formula	symmetry	system	functional	remark	result	measured
rock-salt lead telluride	Fm-3m	neutral Pb monovacancy, supercell of 32 atoms	PBE	doubtful	net spin magnetization integrated over the cell 0.459 μ_B; highest spin magnetic moment among all atomic sites 0.029 μ_B	-
PtSn4	Ccce	-	PBEsol	-	V/N 23.5 A^3/atom	volume 23.39 Å³/atom (diffraction)
Ga5InN6	P3m1	Si substituting for Ga (site 1 of 5), 1 in 15	r²SCAN	-	a 3.224 angstrom; c 15.99 angstrom; average bond length at the dopant site (4 nearest neighbors) 1.789 angstrom; volumetric strain based on volume per atom -0.393 %	-
Hf2SSe3	P3m1	P substituting for S, 1 in 4	PBE+D3(BJ)	doubtful	net spin magnetization integrated over the cell 0.217 μ_B; highest spin magnetic moment among all atomic sites 0.017 μ_B	-
WSSe	C2/m	sheet, 1 layer	rev-vdW-DF2	-	cleavage energy 0.37 J/m²	-
Mg2SiGeN4	Pc	-	PBE+D3	-	electron effective mass m* 0.30 m0	-
Sr2ZrTiO6	I4/m	-	PBEsol	-	theoretical energy band gap 2.68 eV	-
HfZr2N3 (110) surface	I4/mmm	4.5 Å thick film	PBEsol	-	mean nearest-neighbor separation 2.196 angstrom; vertical distance between the film's topmost and bottommost nuclei 2.405 angstrom; minimum interatomic distance 2.122 angstrom	-
CuPt-type InGaAs2	-	Si dopant on an As site (next to 1 Ga and 3 In), 1 in every 14 substituted	PBEsol	-	theoretical energy of the lowest unoccupied state relative to the highest occupied state 0.000 eV	-
Ta3NbC4	Pm-3m	-	PBE	-	N(E) within ~0.4 eV of EF 0.331 states/eV per atom	-
beta-sodium disulfide (11-20) surface	-	6.7 Å thick film	PBEsol	-	surface energy per unit area 0.43 J/m²	-
TiTaAl2	Pmmm	Mo dopant on a Ta site, 1 in every 8 substituted	PBE	-	N(E) within ~0.4 eV of EF 0.634 states/eV per atom	-
Ca3Sr	Pm-3m	neutral interstitial C, supercell of 32 atoms	r²SCAN	-	largest atomic shift in the host crystal 0.285 angstrom	-
Nb2SSe3	P3m1	neutral Se vacancy (site 1 of 3), 24-atom cell	PBE+D3(BJ)	doubtful	N(E) within ~0.4 eV of EF 0.564 states/eV per atom	-
CuP2	P21/c	(110) surface, 3.5 Å film	r²SCAN	-	electron affinity 4.55 eV	-
Pt2SSe3	Pm	neutral S monovacancy, supercell of 24 atoms	vdW-DF-C09	doubtful: the average over energy may be far from the value at the Fermi level itself, and can even change the other way	N(E) within ~0.4 eV of EF 0.299 states/eV per atom	-
antifluorite Li2S	Fm-3m	(110) surface, 4.0 Å film	RPBE	-	electron affinity 0.64 eV	-
rhombohedral antimony	-	neutral interstitial N, 32-atom simulation cell, with respect to the elemental phases	PET-OMat-S (machine-learned potential)	-	E_form 2.21 eV	-
hexagonal GaTe	P63/mmc	sheet, 1 layer	PBE+D3(BJ)	-	electron affinity 3.80 eV	-
TaSn2GeO8	I-42m	-	PBE	-	mass density 7.690 g/cm³; mean nearest-neighbor separation 1.980 angstrom; a 5.043 angstrom; c 10.51 angstrom; average distance between Sn and its 4 nearest neighbours 2.100 angstrom; average distance between Ta and its 4 nearest neighbours 2.101 angstrom	-
W2Se3Te	P-3m1	I dopant on a Se site (site 1 of 3), 1 in every 18 substituted	PBEsol	doubtful: it includes the strain energy of another functional's geometry	substitution energy 1.78 eV	-
Hf3SeS5	P31m	-	PBE	-	theoretical Eg^dir 1.560 eV	Hf3SeS5 (alloy, P-3m1): band gap 1.73 eV (300 K, optical absorption edge)
tetragonal diiron boride	I4/mcm	-	SevenNet-l3i5 (machine-learned potential)	-	V/N 9.0 A^3/atom	volume 9.24 Å³/atom (diffraction)
L12 Pd3Au (111) surface	-	6.8 Å thick film	PBEsol	-	N(E) within ~0.2 eV of EF 1.618 states/eV per atom	-